First-principles data

crystal	space group	system	measured	functional	remark	result
orthorhombic GaAl₂N₃	Immm	-2.4% uniaxial strain along [010], other dimensions held	GaAl2N3 (alloy, P63mc): band gap = 4.87 eV (film, optical transmittance and reflectance)	MN12-SX	-	computed lowest direct bandgap 4.737 eV
tetragonal Zn₂SSe	P4̄m2	-	-	PET-OMAD-S (machine-learned potential)	-	average volume per atom 20.7 Å3/atom
monoclinic PbCdSSe	C2/m	-	-	DFT-PBEsol	doubtful	low-frequency dielectric constant 69.7
orthorhombic CaAg₂GeS₄	I222	-	-	r2SCAN+D3(BJ)	-	harmonic mean of the directional hole effective masses 0.397 m0
trigonal Cd₆S₃SeTe₂	P3m1	-	-	DFT-PBEsol	-	Voigt–Reuss–Hill shear modulus 15.07 GPa; VRH-averaged elastic modulus E 41.13 GPa; single-crystal elastic constant C11 71.70 GPa; single-crystal elastic constant C12 42.75 GPa; single-crystal elastic constant C13 36.01 GPa; single-crystal elastic constant C33 82.07 GPa
orthorhombic LaTaO₄	-	-1% uniaxial strain along [010]	-	DFT-r2SCAN	-	computed lowest direct bandgap 3.914 eV
orthorhombic CuAlSTe	I2₁2₁2₁	-	-	PET-MAD-S 1.6 (machine-learned potential)	-	minimum optical phonon frequency ω_min at the Γ point (imaginary modes negative) 54.58 1/cm
PbGe3	R-3m	-	-	DFT (LDA)	-	minimum optical phonon frequency ω_min at the Γ point (imaginary modes negative) 29.15 1/cm
rhombohedral CrMo₃Ru₂	R3̄m	-2.4% biaxial strain in the (11-20) plane	-	DFT-r2SCAN	without LO-TO splitting	ω_max(Γ) 406 1/cm
rhombohedral SnBi₂Te₄	R3̄m	-	-	DFT (LDA)	-	minimum optical phonon frequency ω_min at the Γ point (imaginary modes negative) 33.09 1/cm
orthorhombic PdSi	-	-3.6% biaxial strain in the (100) plane	-	DFT-HSE06	without LO-TO splitting	ω_max(Γ) 406 1/cm
rhombohedral Sb₂GaP₃	R3	on the lattice of In2GaP3	-	OFR2	-	electronic density of states near the Fermi level (within about 0.4 eV) 0.430 states/eV per atom
monoclinic AgIn₂Ga₃S₄Se₄	P2	-	-	DFT-HSE06	-	computed band gap Eg 1.21 eV
NaBeP	P-6m2	-	-	DFT-HSE06	-	computed band gap Eg 1.30 eV
In2BAlSb2P2	P1	-	-	DFT-HSE06	doubtful: it includes the strain energy of another functional's geometry	ΔHf -0.15 eV/atom
CsSnSe3	P-1	-	density = 4.762 g/cm³ (triclinic, single crystal, X-ray density)	DFT-r2SCAN	-	lattice constant a 7.158 Å; unit-cell edge length b 7.697 Å; cell parameter along the c axis 8.084 Å; ρ 4.460 g/cc; ⟨dNN⟩ 2.752 Å